Simulation summary

DFT (LDA) run on tetragonal LaY2Sn (space group #123) finished: density of states N(E) averaged over approximately EF ± 0.2 eV = 1.103 states/eV per atom
DFT (r2SCAN) run on cubic MgTiCuZn (space group #216) finished: E_form = -0.12 eV/atom
revTPSS run on cubic MnPd3 (space group #221), in the MnNi3 lattice finished: calculated bandgap = 0.00 eV
SevenNet-0 (machine-learned potential) run on cubic TaPtAl (space group #216), -3.6% strain along [110], no Poisson relaxation finished: ΔE vs. the undeformed cell = 15.08 meV/atom, uniaxial stress (+ tensile, − compressive) = -7.123 GPa
DFT (r2SCAN) run on tetragonal MnNi2CuN (space group #123) (remark: not the ground state) finished: atomic volume = 10.8 A^3/atom
DFT (PBEsol) run on tetragonal MgScHf (space group #129) finished: density of states N(E) averaged over approximately EF ± 0.2 eV = 0.886 states/eV per atom, VRH shear modulus G = 38.72 GPa, Young's modulus E in the Hill approximation = 96.27 GPa, elastic modulus C11 = 129.9 GPa, elastic modulus C12 = 16.92 GPa, elastic modulus C13 = 44.87 GPa
DFT (PBEsol) run on monoclinic Mg2La2Ag3AuAl2 (space group #5) finished: lowest zone-center optical phonon frequency (negative if imaginary) = 53.26 cm⁻¹
DFT (PBEsol) run on Ti2V2W3 (space group R-3m) finished: resistivity ρ at 300 K = 26.9 μΩ-cm
rVV10 run on PdPtTe2O6 (space group P-1) finished: atomic volume = 15.9 A^3/atom
DFT (PBEsol) run on monoclinic PbGe2Te3 (space group #8), +2% equibiaxial strain in (001) (remark: doubtful) finished: mean high-frequency relative permittivity = 37.87, n∞ (orientational average) = 6.154
DFT (PBEsol) run on cubic Lu6In2O (space group #225) finished: E_form = -0.88 eV/atom
rVV10 run on trigonal VZrPtS6 (space group #156) finished: magnetization M = 0.12 μB/atom
PET-OMAD-S (machine-learned potential) run on monoclinic YTl2BiSeS3 (space group #6) finished: E_form = -0.95 eV/atom
DFT (PBEsol) run on orthorhombic Ti3SeS (space group #63) (remark: without LO-TO splitting) finished: highest phonon wavenumber at q = 0 (without LO–TO splitting) = 365 cm⁻¹
DFT (LDA) run on D022-Mn3Ga (space group #139), +2% strain along [001], no Poisson relaxation finished: density of states N(E) averaged over approximately EF ± 0.2 eV = 0.743 states/eV per atom, mean magnitude of the group velocity on the Fermi surface = 2.874 10⁵ m/s, DOS spin polarization near EF = -64.51 %, largest local magnetic moment (spin contribution) = 3.533 μ_B [measured: unstrained Mn3Ga (I4/mmm): ordered moment = 2 μB (powder, for Mn, neutron diffraction)]
DFT (PBEsol) run on tetragonal LaCoSi3 (space group #107) finished: ab-plane electron-phonon resistivity at 300 K = 24.42 μΩ-cm, phonon-limited resistivity along the c axis at 300 K = 33.15 μΩ-cm, electron-phonon coupling parameter = 0.360, mean free path of electrons at 300 K = 7.141 nm
r2SCAN+D3(BJ) run on hexagonal NaSnP (space group #186) finished: atomic volume = 24.8 A^3/atom
rVV10 run on monoclinic N2SeS2O2 (space group #15), pressure: 1 GPa finished: lowest zone-center optical phonon frequency (negative if imaginary) = 45.30 cm⁻¹
DFT (PBEsol) run on monoclinic Au2InAlS2Se2 (space group #5), -3% equibiaxial strain in (010) finished: atomic volume = 23.2 A^3/atom
DFT (LDA) run on tetragonal MnRh2Sn (space group #139) finished: calculated bandgap = 0.00 eV
hybrid DFT (HSE06) run on MgAg2SnSe4 (space group I-42m), -0.5% biaxial strain in the (100) plane finished: atomic volume = 27.6 A^3/atom
DFT (r2SCAN) run on tetragonal Cs2ZnCl4 (space group #139) (remark: without LO-TO splitting) finished: highest phonon wavenumber at q = 0 (without LO–TO splitting) = 228 cm⁻¹
DFT (r2SCAN) run on ScAlN2 (space group I41/amd), at 8 GPa finished: lowest zone-center optical phonon frequency (negative if imaginary) = 165.2 cm⁻¹
DFT (r2SCAN) run on cubic Y2ZnIn (space group #225), +1.5% equibiaxial strain in (110) finished: calculated bandgap = 0.00 eV